Simulation summary

compound & space group & system & functional & remark & K0 [GPa] & measured \\
\hline
Al₃Te₂ & R3̄m & - & MACE-MPA-0 (machine-learned potential) & - & 42 & - \\
In₃Al₃As₄P₂ & Cm & - & PET-OMAD-S (machine-learned potential) & - & 64 & - \\
ScAg5 & C2/m & - & DFT-HSE06 & - & 86 & - \\
NaIn₂GaI₄ & P2/m & - & PET-OMat-S (machine-learned potential) & - & 15 & - \\
ordered In₀.₅Ga₀.₅Bi & Pmm2 & - & DFT-PBEsol & - & 48 & - \\
Au₂Ag₆As & Immm & - & DFT-PBEsol & - & 126 & - \\
VNiSi & P63/mmc & - & SevenNet-l3i5 (machine-learned potential) & - & 282 & - \\
In₂Al₃NP₄ & R3m & - & GFN1-xTB (tight binding) & - & 68 & - \\
LiVOsSn & F-43m & - & DFT-r2SCAN & - & 172 & - \\
Ti₂Ge & I4/mcm & - & DFT-HSE06 & - & 147 & - \\
Hf3Zr2In3 & Immm & on the lattice of Hf3Ti2In3 & DFT-r2SCAN & - & 140 & - \\
HfTa₂Si₂C₅ & R3m & - & PET-OMAD-S (machine-learned potential) & - & 192 & - \\
Zr₆CuP₂ & P6̄2m & - & DFT-HSE06 & - & 136 & - \\
AgLi₂LaBi₂ & P3̄m1 & - & optB88-vdW & - & 45 & - \\
ScAgV₂O₇ & C2 & - & PET-OMat-S (machine-learned potential) & - & 87 & - \\
Al₄SnSb₂Se & I4̄2m & keeping the Ga₄SnSb₂Se lattice & DFT-r2SCAN & - & 56 & - \\
CoPtNi₄ & C2/m & - & EAM (force field) & - & 196 & - \\
ZnIn₂GeAs₄ & I4̄2m & - & SG4 & - & 61 & - \\
MgZr₄Co₅ & P4/mmm & - & EAM (force field) & - & 116 & - \\
CdV₂O₆ & Amm2 & - & MACE-MPA-0+D3(BJ) (machine-learned potential) & - & 53 & - \\
Y₂Pt₅Si₂ & P4/mmm & - & DFT-HSE06 & - & 167 & - \\
Zn₃SeTe₂ & I4̄m2 & - & DFT (LDA) & - & 65 & - \\
Ca5Mg & C2/m & - & DFT-PBEsol & - & 19 & - \\
C7H4Br2Se & P21/m & - & r2SCAN+D3(BJ) & - & 12 & - \\
Rb2K2MgP2 & R-3m & - & DFT-PBEsol & - & 15 & - \\
CaWSe₄ & I4₁/a & - & PET-MAD-S 1.6 (machine-learned potential) & - & 38 & - \\
zinc-blende MnTe & - & - & MACE-MPA-0 (machine-learned potential) & not the ground state & 37 & MnTe (F-43m): bulk modulus = 37 GPa (film, from Brillouin-scattering elastic constants) \\
PrTeCl & P4/nmm & - & DFT-PBEsol & - & 61 & - \\
Nb₈Mn & I4/mmm & - & DFT-r2SCAN & - & 182 & - \\
WCu₇ & Fm3̄m & - & PET-OMat-S (machine-learned potential) & - & 155 & - \\
Ag₅Au₃ & P4/mmm & - & PET-MAD-S 1.6 (machine-learned potential) & - & 96 & - \\
Sc₄Sb₂SiP & P3̄m1 & - & DFT-r2SCAN & - & 79 & - \\